Simulation summary

Compound, Space group, System, lab value, Functional, Remark, Result
TiO2 in its rutile form, -, "(001) film at -1% biaxial strain, space group P42/mnm, the ideal rutile cell's axes a ≤ b", -, PBEsol, not checked against measurements, unit-cell dimension a 4.547 angstrom; unit-cell edge length b 4.547 angstrom; c 2.958 angstrom; volume per formula unit 30.58 Å3
"Hf0.5Zr0.5O2:Ce (Pca2₁, Ce on 18.8% of cation sites)", -, "stress-free, one quasi-random Hf13Zr13Ce6O64 cell", -, PBEsol, -, a-axis length 5.288 angstrom; cell parameter b 5.121 angstrom; lattice parameter c 5.141 angstrom
CaF2-type platinum dialuminide, -, -, "a = 5.912 Å (anti-CaF2 type, powder XRD with LaB6 standard)", r²SCAN, -, unit cell dimension a 5.9055 angstrom
polar orthorhombic (Pca21) HfO2 with Ce on 6.25% of the cation sites, -, "(111) film at -3% biaxial strain, one quasi-random Hf30Ce2O64 cell", -, r²SCAN, not checked against measurements, a-axis length 5.192 angstrom; cell parameter b 5.012 angstrom; lattice parameter c 5.053 angstrom
"layered hexagonal phase of Al0.75Sc0.25N with a gadolinium cation fraction of 4.17%, constrained to stay flat", -, "stress-free, one quasi-random Al34Sc12Gd2N48 cell", -, LDA, not checked against measurements, a-axis length 3.402 angstrom; lattice parameter c 4.268 angstrom
ZB ZnO containing 16.7% magnesium (cation basis), -, "stress-free, one quasi-random Zn40Mg8O48 cell", -, PBEsol, not checked against measurements, a-axis length 4.550 angstrom
"AlN:Mg,Si (4.17 and 4.17 cat%, respectively), layered hexagonal structure with the layers fixed flat", -, "stress-free, one quasi-random Al44Mg2Si2N48 cell", -, LDA, not checked against measurements, a-axis length 3.279 angstrom; lattice parameter c 4.104 angstrom
rock salt Al0.67Sc0.33N with compensating vacancies on 4.17% of the cation sites and compensating vacancies on 4.17% of the N sites, -, "stress-free, one quasi-random Al30Sc16N46 cell", -, r²SCAN+rVV10, -, a-axis length 4.225 angstrom
wurtzite AlN doped with 25% La on the cation sites, -, "stress-free, one quasi-random Al36La12N48 cell", -, LDA, not checked against measurements, a-axis length 3.287 angstrom; lattice parameter c 5.231 angstrom
"wz-AlN:Zn,V with 16.7% Zn and 8.33% V as percentages of all cation sites", -, "stress-free, one quasi-random Al36Zn8V4N48 cell", -, PBEsol, not checked against measurements, a-axis length 3.139 angstrom; lattice parameter c 5.030 angstrom
"ZrO2:Ce (Pca2₁, Ce on 12.5% of cation sites)", -, "(001) film at -2% biaxial strain, one quasi-random Zr28Ce4O64 cell", -, LDA, not checked against measurements, a-axis length 5.138 angstrom; cell parameter b 4.967 angstrom; lattice parameter c 5.171 angstrom
polar orthorhombic (Pca21) Hf0.5Zr0.5O2 with In on 18.8% of the cation sites and compensating vacancies on 4.69% of the O sites, -, "stress-free, one quasi-random Hf13Zr13In6O61 cell", -, HSE06, not checked against measurements; the polar phase is strongly distorted; a more distorted form of the stress-free polar phase is lower, a-axis length 5.215 angstrom; cell parameter b 5.087 angstrom; lattice parameter c 5.100 angstrom
TiO2 in its rutile form, -, "(100) film strained 50% of the way to the lattice of IrO2, space group P42nm, the ideal rutile cell's axes", -, LDA, not checked against measurements; functionals give different space groups, unit-cell dimension a 4.506 angstrom; unit-cell edge length b 4.496 angstrom; c 3.029 angstrom; volume per formula unit 30.68 Å3
hexagonal LiPt, P-6m2, -, "a = 2.728, c = 4.226 Å (diffraction)", PBEsol, -, unit cell dimension a 2.719 angstrom; c 4.204 angstrom
cubic Bi2Pt3S2, I2_13, -, a = 8.411 Å (diffraction), r²SCAN, -, unit cell dimension a 8.495 angstrom
rutile-structured TiO2 with 1 yttrium substituted for titanium and 1 interstitially incorporated lithium per 8 formula units, -, "lowest arrangement found, stress-free, space group P1, the ideal rutile cell's axes a ≤ b", -, r²SCAN+rVV10, not checked against measurements, unit-cell dimension a 4.702 angstrom; unit-cell edge length b 4.844 angstrom; c 2.998 angstrom; volume per formula unit 34.05 Å3; maximum deviation from 90° of the angles between lattice vectors 4.0 degrees